{"compound": "hexagonal lanthanum(III) chloride", "system": "(0001) surface, 4.4 Å film", "method": "HSE06@PBE", "theoretical direct band gap [eV]": 7.264, "expt.": "bulk LaCl3 (P63/m): optical gap 6.53 eV (10 K, luminescence excitation spectrum)"}
{"compound": "Lu2S3", "space_group": "R-3c", "system": "(0001) surface, 12.0 Å film", "method": "PET-OMat-S (machine-learned potential)", "surface energy γ [J m-2]": 0.3}
{"compound": "Ti3AlC", "space_group": "Pm-3m", "method": "r2SCAN meta-GGA", "density of states within about 0.4 eV of the Fermi energy [states/eV per atom]": 0.653}
{"compound": "NaTlIn₂C₂", "space_group": "#187", "system": "cadmium dopant on a thallium site, 1 in 4", "method": "PET-OMat-S (machine-learned potential)", "substitution energy [eV]": 0.4}
{"compound": "ordered Mg₀.₂₅Zn₀.₇₅O", "space_group": "#8", "system": "(010) surface, 4.9 Å film", "method": "DFT-LDA", "E_vac − E_VBM [eV]": 6.1}
{"compound": "Hg₂P₃Cl", "space_group": "#15", "system": "(001) surface, 11.2 Å film", "method": "PET-OMAD-S (machine-learned potential)", "surface energy γ [J m-2]": 0.6}
{"compound": "ordered InAl₀.₅Ga₀.₅S₃", "space_group": "#146", "method": "PET-OMAD-S (machine-learned potential)", "Voigt–Reuss–Hill shear modulus [GPa]": 30.99, "Hill-averaged Young's modulus [GPa]": 83.04, "Γ-point frequency of the computational cell's topmost phonon branch [1/cm]": 359.9, "energy of mixing ΔE_mix (reference states: InGaS₃ and InAlS₃, both in space group R32) [meV/atom]": -0.343, "VRH Poisson's ratio": 0.340, "polycrystalline longitudinal sound velocity [km/s]": 5.405}
{"compound": "germanium monoselenide", "system": "sheet", "method": "DFT (PBE)", "a-axis length [Å]": 3.969, "b-axis lattice constant [Å]": 4.281, "average nearest-neighbor distance ⟨dNN⟩ [Å]": 2.542, "thickness between the outermost atoms [Å]": 2.605, "mean nearest-neighbour (NN) distance of germanium for a coordination number of 3 [Å]": 2.621}
{"compound": "Na3PaF8", "space_group": "I4/mmm", "method": "DFT (PBEsol)", "a-axis length [Å]": 5.452, "cell length c [Å]": 10.87, "expt.": "a = 5.493, c = 10.97 Å (diffraction)"}
{"compound": "orthorhombic lead hafnate", "space_group": "#55", "system": "indium dopant on a lead site (4-fold site), 1 in 8", "method": "r2SCAN+rVV10", "largest on-site spin moment [μB]": 0.155}
{"compound": "ordered CdSe₀.₂₅S₀.₅Te₀.₂₅", "space_group": "#6", "method": "DFT (PBE)", "vt (polycrystal) [km/s]": 1.738, "Debye temperature from elastic constants [K]": 188.7}
{"compound": "MgZr₃", "space_group": "#221", "system": "(111) surface, 5.1 Å film", "method": "DFT (PBE)", "density of states within about 0.2 eV of the Fermi energy [states/eV per atom]": 1.551}
{"compound": "Hf2CN", "space_group": "P-3m1", "method": "WC", "density of states within about 0.2 eV of the Fermi energy [states/eV per atom]": 0.286, "Fermi-surface average of vF [10⁵ m/s]": 5.546}
{"compound": "TiMoPt2Ni2", "space_group": "Cm", "method": "MACE-MPA-0 (machine-learned potential)", "remark": "without LO-TO splitting", "top zone-centre optical mode [1/cm]": 231}
{"compound": "SnPtSe₄", "space_group": "#12", "system": "sheet, 3 layers", "method": "PBE+D3(BJ)", "conduction band minimum below the vacuum level [eV]": 4.9}
{"compound": "AgCoNiAl3", "space_group": "P3m1", "method": "DFT (PBE)", "mean atomic volume [Å3/atom]": 13}
{"compound": "A15 Ta₃Au", "method": "DFT (PBE)", "polycrystalline longitudinal sound velocity [km/s]": 4.160, "vt (polycrystal) [km/s]": 2.019, "Debye temperature from elastic constants [K]": 258.0}
{"compound": "molybdenum diselenide", "system": "phosphorus dopant on a selenium site in a sheet, 4.17% P", "method": "HSE03", "E_vac − E_VBM [eV]": 5.6}
{"compound": "Cd5S3Te2", "space_group": "I-4m2", "method": "DFT (PBE)", "bulk modulus K [GPa]": 45}
{"compound": "CdI2-type hafnium diselenide", "system": "sheet, 4 layers", "method": "PBE+D3(BJ)", "electron effective mass [m₀]": 0.33}
{"compound": "Ba₂HfO₄", "space_group": "#139", "system": "(001) surface, 20.3 Å film", "method": "DFT (PBE)", "conduction band minimum below the vacuum level [eV]": 0.9}
{"compound": "rutile stannic oxide", "space_group": "#136", "system": "(001) surface, 4.8 Å film", "method": "HSE06@PBE", "conduction band minimum below the vacuum level [eV]": 5.6, "expt.": "SnO2 (P42/mnm): electron affinity 4.8 eV"}
{"compound": "SrAg4SbBi", "space_group": "R3m", "system": "Cd substituting for Ag (next to 9 Ag, 1 Bi, 3 Sb and 1 Sr), 1 in 16", "method": "PET-MAD-S 1.6 (machine-learned potential)", "substitution energy [eV]": 0.0}
{"compound": "cobalt", "system": "(0001) film, about 8 Å thick, with Pd for the outermost Co", "method": "r2SCAN meta-GGA", "density of states within about 0.2 eV of the Fermi energy [states/eV per atom]": 0.825, "spin polarization ratio near the Fermi energy [%]": -58.65, "largest on-site spin moment [μB]": 2.010}